Simulation summary

Experimentally, undoped Ba2WO5 (Pnma) has a band gap of 3.9 eV (powder, UV-vis diffuse reflectance). We ran HSE06 on W-site Te (Te_W) in Ba₂WO₅ (space group Pnma, orthorhombic) (site fraction 1/4) and found that its calculated largest spacing between adjacent energy levels near the Fermi level is 4.379 eV and its calculated energy gap between occupied and unoccupied states is 4.379 eV.
In the lab, Al2SiO5 (Pnma) shows a band gap of 9.1 eV (single crystal, XPS valence edge plus core-level electron energy loss onset). When sillimanite (Al₂SiO₅) is calculated with HSE06, the calculated largest spacing between adjacent energy levels near the Fermi level is 7.073 eV and the calculated energy gap between occupied and unoccupied states is 7.073 eV.
We ran r²SCAN on P substituting for O (next to 2 In and 1 Sc) in K2ScInO4 (space group P2/m) (1 in 16) and found that its calculated largest spacing between adjacent energy levels near the Fermi level is 1.817 eV and its calculated energy gap between occupied and unoccupied states is 0.734 eV.
We ran M06-SX on Mg-site Pb (Pb_Mg) in CaTi2O4-type MgAl₂O₄ (site fraction 1/6) and found that its calculated largest spacing between adjacent energy levels near the Fermi level is 5.009 eV and its calculated energy gap between occupied and unoccupied states is 5.009 eV.
When P substituting for Sb in Y3Cu3Sb4 (space group I-43d) (1 in 16) is calculated with r²SCAN, the calculated largest spacing between adjacent energy levels near the Fermi level is 0.435 eV and the calculated energy gap between occupied and unoccupied states is 0.435 eV.
When a neutral vacancy on the Te sublattice (V_Te) (next to 1 Cd, 2 Mg and 1 Zn) in Mg₂CdZnTe₄ (space group Amm2, orthorhombic) (calculated in a cell of 48 atoms) is calculated with HSE06 (remark: doubtful), the calculated largest spacing between adjacent energy levels near the Fermi level is 2.217 eV and the calculated energy gap between occupied and unoccupied states is 2.217 eV.
Experiment gives undoped Si3N4 (amorphous) a band gap of 5.0 eV (stoichiometric). When Ir substituting for Si in β-Si3N4 (space group P63/m) (1 in 18) is calculated with r²SCAN (remark: doubtful), the calculated largest spacing between adjacent energy levels near the Fermi level is 1.407 eV.
We ran HSE06 on As-site I (I_As) (6-fold site) in BaAs₂O₆ (space group C2/c, monoclinic) (site fraction 1/8) and found that its calculated largest spacing between adjacent energy levels near the Fermi level is 3.977 eV and its calculated energy gap between occupied and unoccupied states is 3.977 eV.
We ran B3LYP on Mn substituting for Fe in rhombohedral BiFeO3 (space group R3c) (1 in 6) and found that its calculated largest spacing between adjacent energy levels near the Fermi level is 2.599 eV, its calculated energy gap between occupied and unoccupied states is 2.599 eV, its total spin moment per cell is 1 μB and its largest on-site spin moment is 4.050 μB.
We ran Hartree-Fock on the neutral S self-interstitial (Sᵢ) in Cd₇ZnS₇Te (space group R3m, rhombohedral) (calculated in a cell of 48 atoms) (remark: doubtful: the cell, or its vacuum, may be too small for this result) and found that its calculated largest spacing between adjacent energy levels near the Fermi level is 7.126 eV and its calculated energy gap between occupied and unoccupied states is 7.126 eV.
We ran HSE06+D3(BJ) on H8CdC4N6S4 (space group P-1) and found that its calculated largest spacing between adjacent energy levels near the Fermi level is 4.652 eV and its calculated energy gap between occupied and unoccupied states is 4.652 eV.
When zinc-blende BePo (space group F-43m, cubic) is calculated with HSE06, the calculated largest spacing between adjacent energy levels near the Fermi level is 2.235 eV and the calculated energy gap between occupied and unoccupied states is 2.235 eV.